Calculated properties

With revPBE+D3(BJ), we obtain for rhombohedral InAlO3 (indium aluminum oxide) (space group R32) a lowest zone-center optical phonon frequency (negative if imaginary) of 141.6 cm⁻¹. With CHGNet 0.3.0+D3(BJ) (machine-learned potential), we obtain for WMoSSe3 (space group P3m1) (+1% biaxial strain in the (0001) plane) an average volume per atom of 19.4 A^3/atom. Calculations on tetragonal RuCoNiSi6 (ruthenium cobalt nickel silicide) (space group I4mm) with MACE-MPA-0 (machine-learned potential) yield an elastic modulus C44 of 70.69 GPa. Calculations on Sc2Ge2Te5 (space group P-3m1) with DFT-LDA yield an electron band mass of 0.44 m_0. Calculations on monoclinic IrPt2PdSi4 (iridium platinum palladium silicide) (space group Pm) with revPBE yield a DOS near EF (about ±0.2 eV) of 0.244 states/eV per atom. With DFT (PBE), we obtain for hexagonal Nb5Si3 (niobium silicide) (space group P63/mcm) an average volume per atom of 16.4 A^3/atom. When Nb5Si3 (I4/mcm) is measured, the volume is 15.91 Å³/atom (diffraction). With PBE+U, we obtain for orthorhombic Ag2MnCrF7 (silver manganese chromium fluoride) (space group Imma) a largest local spin magnetic moment μ_spin of 4.670 μ_B. With DFT-LDA, we obtain for CuAu-I-type MnNi (remark: doubtful: it includes the strain energy of another functional's geometry) an E_form of 0.22 eV per atom.